Simulation summary

Ca2InO3F (P4/nmm) by optB86b-vdW → calculated band gap 2.23 eV
CaMg5P4 (P-3m1) by HSE06 → calculated band gap 1.97 eV
ordered GaTe0.5Se0.5 (R3m), under biaxial strain of +1.5% in the (0001) plane by r2SCAN+D3(BJ) → calculated band gap 0.62 eV [observed: GaTe0.5Se0.5 (alloy, monoclinic, C2/m): band gap 1.8 eV (nanostructure, photoluminescence)]
Nb2WMo (P4/mmm) by GGA-PBEsol → calculated band gap 0.00 eV
HgMn3Se3Te (P3m1) by HSE06 (remark: not the ground state) → calculated band gap 0.96 eV
Tl3GaO4Cl4 (Fmm2) by GW (G0W0 from r2SCAN) → calculated band gap 2.02 eV
InGa2BAs4 (Cm) by LDA → calculated band gap 0.00 eV
intermetallic Co2CuAl (Fm-3m), cell parameters taken from Rh2CuAl by HSE06 → calculated band gap 0.00 eV